Computed values

Formula	Space group	Case	Theory	Remark	Result	experiment
Cs2PdSe2	#71	-	WC	-	direction-averaged hole mass mh (harmonic mean) 1.024 m_0	-
rhombohedral LaAlO3	-	+1.5% shear strain between [0001] and [11-20]	r²SCAN	doubtful: two programs disagree under PBEsol	maximum first-shell La–neighbour separation r_max 2.861 Å	-
Cu2GeSeS2	#9	-	GGA-PBEsol	-	formation energy -0.31 eV per atom	-
FeNiPt2	#2	-	GGA-PBEsol	-	magnetic moment 1.10 μ_B/atom	-
MgHg2ZnTe4	#160	-	PET-OMat-S (machine-learned potential)	without LO-TO splitting	highest Γ-point phonon frequency 251 cm^-1	-
BaMg2Pd	#63	-	GGA-PBEsol	doubtful: the k-mesh, or the interpolation on it, may be too coarse	D(E) averaged from about 0.2 eV below to about 0.2 eV above EF 0.606 states/eV per atom	-
MgZn5O6	#21	+1.6% biaxial strain in the (010) plane	HSE06+D3(BJ)	-	theoretical E_gap 2.72 eV	-
delafossite YCuO2	#166	+1% biaxial strain in the (0001) plane	HSE	-	lattice parameter a 3.557 Å; lattice parameter c 17.02 Å; volumetric mass density 4.928 g/cm3; mean nearest-neighbor separation 1.940 Å; distance from yttrium to the closest atom in its first coordination shell 2.290 Å; maximum first-shell Y–neighbour separation r_max 2.290 Å	unstrained YCuO2 (delafossite, R-3m): a = 3.533, c = 17.136 Å
BaPt3Cu2	#191	+1.2% uniaxial strain along [0001]	LDA	-	D(E) averaged from about 0.2 eV below to about 0.2 eV above EF 0.475 states/eV per atom; strain energy Es 1.246 meV/atom; applied uniaxial stress (σ > 0 for tension) 2.360 GPa	-
Ir3Al	#140	at 15 GPa	LDA	-	D(E) averaged from about 0.2 eV below to about 0.2 eV above EF 0.756 states/eV per atom	-
In2GaP2As	#8	-	GGA-PBEsol	-	direction-averaged hole mass mh (harmonic mean) 0.083 m_0	-
Pd2Pt7AuAg	#8	-0.5% biaxial strain in the (010) plane	WC	-	D(E) averaged from about 0.4 eV below to about 0.4 eV above EF 1.323 states/eV per atom	-
BaMgAg2V2O8	P-3	-	GGA-PBEsol	doubtful	electron band mass 0.91 m_0	-
CsMg3ZnBiAs2	#25	-	r²SCAN	-	formation energy -0.58 eV per atom	-
Nb10Sn7	#162	-	HSE	-	mean atomic volume 19.5 A^3/atom	-
Ag3TaS3Te	R3m	-	r²SCAN	-	formation energy -0.52 eV per atom	-
La3Cu2O7	#139	-	GGA-PBEsol	-	formation energy -2.41 eV per atom	-
KSrSb	#194	-	LDA	-	mean atomic volume 32.5 A^3/atom	-
Y2Sb2Te3	#166	-	rVV10	-	formation energy -0.24 eV per atom	-
CdPb4Se3Te2	Cm	-	GGA-PBEsol	-	electron band mass 0.15 m_0	-
SnGeSTe	#6	-3% uniaxial strain along [010]	r2SCAN+rVV10	-	mean atomic volume 26.4 A^3/atom	-
SO2	#41	+1% uniaxial strain along [010]	rev-vdW-DF2	-	mean atomic volume 17.4 A^3/atom	unstrained SO2 (Aea2): volume = 18.45 Å³/atom (143 K, diffraction)
Na3LiAl4C4	#187	-	SCAN+rVV10	doubtful: the gap is so narrow that the bands may be crossed or inverted	theoretical direct gap Eg,dir 0.401 eV	-
ScMnAsO	#129	spins up-up-down-down	r²SCAN	doubtful: it includes the strain energy of another functional's geometry	energy relative to the ferromagnetically initialized state -172.3 meV per Mn atom	-
Sc2CoGa	P4/mmm	-	MS-B86bl	-	D(E) averaged from about 0.2 eV below to about 0.2 eV above EF 0.472 states/eV per atom; average Fermi velocity 4.420 10⁵ m/s; DOS spin polarization near EF 15.74 %; largest local magnetic moment (spin contribution) 1.386 Bohr magnetons	-
Ba3Sr3SnPb2Ge3	#5	-	optB86b-vdW	-	D(E) averaged from about 0.4 eV below to about 0.4 eV above EF 0.448 states/eV per atom	-
RaAg2SiSe4	#23	-	HSE	-	mean atomic volume 27.5 A^3/atom	-
L12 LaSn3	#221	-	AM05	doubtful	D(E) averaged from about 0.2 eV below to about 0.2 eV above EF 0.575 states/eV per atom	-
Ir2Si	Fm-3m	-	MACE-MPA-0 (machine-learned potential)	-	bulk elastic modulus 227 GPa	-
Pb3SnS2Se2	#25	-	vdW-DF-C09	doubtful: it includes the strain energy of another functional's geometry	formation energy -0.64 eV per atom	-
BaSnCu2P2	#164	-	OFR2	-	D(E) averaged from about 0.2 eV below to about 0.2 eV above EF 0.274 states/eV per atom	-
MgVO3	#63	+2.4% biaxial strain in the (100) plane, other dimensions held	r²SCAN	-	magnetic moment 0.20 μ_B/atom	-